Simulation summary

| Crystal | Space group | Case | Theory | Remark | Result | experiment |
|---|---|---|---|---|---|---|
| titanium vanadium nitride (TiVN2) | Pmm2 | - | PET-MAD-S 1.6 (machine-learned potential) | - | atomic volume 9.1 Å3/atom | - |
| GeHf2O6 | C222 | (100) plane strained biaxially by +2% | r2SCAN | - | calculated minimum direct energy gap 4.827 eV | - |
| GeIn2Te4 | R3m | - | rev-vdW-DF2 | - | calculated energy gap 0.00 eV | - |
| TiMo3S4Se4 | Pmm2 | (010) plane strained biaxially by +2% | r2SCAN+rVV10 | - | maximum first-shell Mo–neighbour separation r_max 2.539 angstrom; out-of-plane strain normal to (010) -0.903 % | - |
| ordered Cs0.5Li0.5AuCl3 | I-4m2 | - | MS2 | doubtful: it includes the strain energy of another functional's geometry | formation enthalpy -0.87 eV/atom | - |
| hcp Hf | P6_3/mmc | external pressure of 3 GPa | CHGNet 0.3.0 (machine-learned potential) | - | atomic volume 21.7 Å3/atom | Hf (P63/mmc) at ambient pressure: volume = 22.38 Å³/atom (diffraction) |
| KSrMnO3 | Cmce | - | PBE+U | - | net spin moment 0.00 μB per atom | - |
| beta-Y2Si2O7 | - | +0.8% uniaxial strain parallel to [001] | HSE06@PBE | - | calculated minimum direct energy gap 6.594 eV | - |
| Ta5Nb2Ru7 intermetallic | P4/mmm | (001) plane strained biaxially by +1.5% | PBEsol | - | out-of-plane strain normal to (001) -1.724 % | - |
| ordered InAs0.5Sb0.5 | P3m1 | (0001) plane strained biaxially by +3% | PBE | - | cell parameter a 4.661 angstrom; lattice parameter c 7.342 angstrom; theoretical density 5.125 g/cc; mean NN distance 2.765 angstrom; shortest center-to-vertex distance in the In coordination polyhedron 2.697 angstrom; maximum first-shell In–neighbour separation r_max 2.887 angstrom | - |
| B1 PbS | - | - | PBEsol | without LO-TO splitting | top zone-centre optical mode 93 cm⁻¹ | highest zone-centre phonon = 65 cm⁻¹ (at 300 K) |
| LiAgP2S6 | C2 | (010) plane strained biaxially by -1.5%, remaining dimensions unchanged | PW91 | - | calculated energy gap 1.22 eV | - |
| GaAl2PAs2 | P3m1 | external pressure of 3 GPa | GFN1-xTB (tight binding) | - | atomic volume 21.2 Å3/atom | - |
| ordered Cd0.75Zn0.25Se0.5Te0.5 | P3m1 | - | Stillinger-Weber (force field) | - | frequency of the lowest Γ-point optical mode (negative values denote imaginary frequencies) 36.93 cm⁻¹ | - |
| gallium phosphide (GaP) | R-3m | (0001) plane strained biaxially by +1.2% | PBEsol | - | out-of-plane strain normal to (0001) -0.382 % | - |
| PbSi3C2Ge2 | Cm | +0.5% biaxial strain in the (001) plane | PBEsol | - | maximum first-shell Si–neighbour separation r_max 1.954 angstrom; out-of-plane strain normal to (001) -0.310 % | - |
| SnGeSi | P-3m1 | -1.5% uniaxial strain parallel to [11-20] | PET-OMAD-S (machine-learned potential) | - | energy relative to the unstrained structure 1.456 meV per atom; stress along the uniaxial loading direction (positive for tension) -1.244 GPa | - |
| BaSrBi intermetallic | I4/mmm | (001) plane strained biaxially by -2% | SevenNet-0 (machine-learned potential) | - | energy relative to the unstrained structure 2.592 meV per atom; mean in-plane stress σ∥ (positive = tensile) -0.494 GPa | - |
| ordered MgPbSe0.5Te1.5 | Fmm2 | in the unit cell of Mg2Cd2SeTe3 | PBEsol | - | density of states within about 0.2 eV of the Fermi energy 0.082 states/eV per atom | - |
| B2 MgAg | Pm-3m | - | LDA | - | atomic volume 17.0 Å3/atom | volume = 16.85 Å³/atom (diffraction) |
| cobalt nickel silicide (CoNi3Si4) | R3 | +2% uniaxial strain parallel to [0001] | PBEsol | - | cell parameter a 6.252 angstrom; lattice parameter c 7.799 angstrom; theoretical density 6.554 g/cc; mean NN distance 2.334 angstrom; shortest center-to-vertex distance in the Co coordination polyhedron 2.334 angstrom; maximum first-shell Co–neighbour separation r_max 2.416 angstrom | - |
| InGaAlP3 | Imm2 | +3% biaxial strain in the (001) plane, other dimensions held | PBE+D3(BJ) | - | electron effective mass 0.09 m_e | - |
| Janus SnSSe | - | (0001) plane strained biaxially by -1.2% | PBEsol+D3(BJ) | - | calculated energy gap 0.57 eV | SnSSe (alloy, P-3m1): band gap = 1.59 eV (nanostructure, diffuse reflectance) |
| Cd3S2Se | Imm2 | - | Stillinger-Weber (force field) | - | GH 37.78 GPa; VRH Young's modulus 93.25 GPa; Poisson's ratio (Hill) 0.234; vL (polycrystal) 4.592 km/s; vt (polycrystal) 2.705 km/s; Debye temperature from elastic constants 302.2 K | - |
| ordered Sn0.375Ge0.375Si0.25 | P3m1 | (11-20) plane strained biaxially by +0.5% | PBEsol | - | cell parameter a 4.201 angstrom; lattice parameter c 13.87 angstrom; theoretical density 4.955 g/cc; mean NN distance 2.535 angstrom; shortest center-to-vertex distance in the Si coordination polyhedron 2.380 angstrom; maximum first-shell Si–neighbour separation r_max 2.587 angstrom | - |
| hcp Y | P63/mmc | -1.2% biaxial strain in the (0001) plane | r2SCAN | - | density of states within about 0.2 eV of the Fermi energy 1.904 states/eV per atom; energy relative to the unstrained structure 3.130 meV per atom; mean in-plane stress σ∥ (positive = tensile) -1.171 GPa | - |
| TiW3CN3 | P3m1 | - | WC | - | calculated energy gap 0.00 eV | - |
| orthorhombic tridymite (SiO2) | C222_1 | +0.5% uniaxial strain parallel to [100] | PBE | - | electron effective mass 0.56 m_e | SiO2 (amorphous): electron mass = 0.5 m_e (film, tunnelling effective mass, thermally grown thin oxide, Fowler-Nordheim tunnelling) |
| ordered TaNbMo0.5W0.5N3 | P-6 | - | r2SCAN+rVV10 | doubtful: it includes the strain energy of another functional's geometry | formation enthalpy -1.02 eV/atom | - |
| ordered MoS1.5Se0.5 | P3m1 | -1.5% uniaxial strain parallel to [1-100] | MACE-MPA-0+D3(BJ) (machine-learned potential) | - | atomic volume 18.2 Å3/atom | - |
| Ca2LaCP | P4mm | (001) plane strained biaxially by -1.5% | PBEsol | - | density of states within about 0.2 eV of the Fermi energy 0.089 states/eV per atom; energy relative to the unstrained structure 2.900 meV per atom; mean in-plane stress σ∥ (positive = tensile) -1.234 GPa | - |
| WSnSeTe3 | P3m1 | - | PBE+D3(BJ) | - | theoretical density 8.343 g/cc; mean NN distance 2.929 angstrom; cell parameter a 3.386 angstrom; lattice parameter c 15.32 angstrom; mean distance between the tin site and the 6 closest atoms 3.257 angstrom | - |